Calculated properties

orthorhombic Hf1 Ni5 (Cmmm), +3% biaxial strain in (100), no Poisson relaxation by r2SCAN+SOC → computed band gap 0.0 eV
tetragonal H2 N1 Na1 (P-421m), -1.5% isotropic strain within the (001) plane by HSE06+D3 → computed band gap 4.1 eV
Ba2OS (R-3m) by MS1 → computed band gap 2.6 eV
monoclinic Mo3 S2 Se1 Te3 (Cm), at 4 GPa by rVV10 → computed band gap 0.5 eV
rhombohedral S2 Sb2 Te1 (R3m) by rev-vdW-DF2 → computed band gap 0.6 eV
trigonal Hf2 N3 Na1 (P-3m1) by DSH → computed band gap 3.2 eV
rhombohedral Au1 O2 Rh1 (R-3m) by hybrid DFT (HSE06) → computed band gap 1.7 eV
B1 calcium oxide, +2% biaxial strain in (110), no Poisson relaxation by DFT (r2SCAN) → computed band gap 4.1 eV [measured: unstrained CaO (Fm-3m): band gap = 7.0 eV]
Sc3VO4Cl4 (Fmm2) by HSE12 → computed band gap 4.2 eV
tetragonal Ca1 Cl8 Sr1 Zn2 (I-4) by hybrid DFT (HSE06) → computed band gap 5.8 eV
Ba2CdBi2 (Cmc21) by hybrid DFT (HSE06) → computed band gap 0.4 eV
orthorhombic Al1 Mo2 Ru3 (Cmmm) by r2SCAN+SOC → computed band gap 0.0 eV
monoclinic Cl4 Se1 Te1 Zn4 (C2/m) by MVS → computed band gap 0.0 eV
beta-lutetium pyrosilicate by hybrid DFT (HSE06) → computed band gap 6.5 eV [measured: optical gap = 7.15 eV (10 K, exciton peak in synchrotron VUV luminescence excitation)]
rhombohedral Al2 Ba1 Rh1 (R-3m) by hybrid DFT (HSE06) → computed band gap 0.0 eV
hexagonal C1 Sn1 Ti1 Zr1 (P63mc), in the ScZrSnC lattice by hybrid DFT (HSE06) → computed band gap 0.0 eV
Pt3S2Se2Te2 (P3m1) by DFT (LDA) (remark: doubtful: it relaxed to a cell whose proportions differ from the given one's by over 8%) → computed band gap 0.0 eV
tetragonal Ba2 N2 Ru1 (I4/mmm) by r2SCANh → computed band gap 0.5 eV
monoclinic In1 O8 Sb1 V2 (P2), in the BiSbV2O8 lattice by B3PW91 → computed band gap 3.5 eV
AgZnVS2O2 (C2) by hybrid DFT (HSE06) → computed band gap 2.3 eV
chalcopyrite zinc silicon nitride by hybrid DFT (HSE06) → computed band gap 4.6 eV
tetragonal zirconium diantimonide (P4/nmm) by vdW-DF-cx → computed band gap 0.0 eV
monoclinic ordered PtS0.5Se1.5 (Cm) by MS-PBEl → computed band gap 0.0 eV
monoclinic ordered SnSe0.25Te1.75 (Cm) by hybrid DFT (HSE06) → computed band gap 0.0 eV